crystal & space group & functional & result & experimental value \\
\hline
C$_4$H$_4$CuN$_4$O$_6$ & Pmna & HSE06 & max. abs. magnetic moment per Cu atom (within atomic spheres) 0.72 μB & - \\
Ni$_5$PdS$_8$ & F$\bar{4}$3m & HSE06 & max. abs. magnetic moment per Ni atom (within atomic spheres) 1.31 μB; max. abs. magnetic moment per Pd atom (within atomic spheres) 0.55 μB; max. abs. magnetic moment per S atom (within atomic spheres) 0.17 μB & - \\
LiCuRhF$_6$ & C2/c & HSE06 & max. abs. magnetic moment per Cu atom (within atomic spheres) 0.84 μB & - \\
Ce$_4$MgTi$_3$O$_{12}$ & P$\bar{1}$ & HSE06 & max. abs. magnetic moment per Ce atom (within atomic spheres) 0.95 μB; max. abs. magnetic moment per Ti atom (within atomic spheres) 0.65 μB & - \\
VAlAsO & P4/nmm & HSE06 & max. abs. magnetic moment per V atom (within atomic spheres) 1.32 μB & - \\
BaCoRuO5 & P-1 & HSE06 & max. abs. magnetic moment per Co atom (within atomic spheres) 2.83 μB; max. abs. magnetic moment per Ru atom (within atomic spheres) 1.56 μB; max. abs. magnetic moment per O atom (within atomic spheres) 0.16 μB & - \\
Ba$_2$NiOsO$_6$ & P$\bar{3}$m1 & HSE06 & max. abs. magnetic moment per Ni atom (within atomic spheres) 1.76 μB; max. abs. magnetic moment per Os atom (within atomic spheres) 0.91 μB; max. abs. magnetic moment per O atom (within atomic spheres) 0.15 μB & ordered moment 1.47 μB (for Ni, 5 K, neutron powder diffraction), ordered moment 0.34 μB (for Os, 5 K, neutron powder diffraction) \\
CuZrS3 & P21/m & HSE06 & max. abs. magnetic moment per Cu atom (within atomic spheres) 0.46 μB & - \\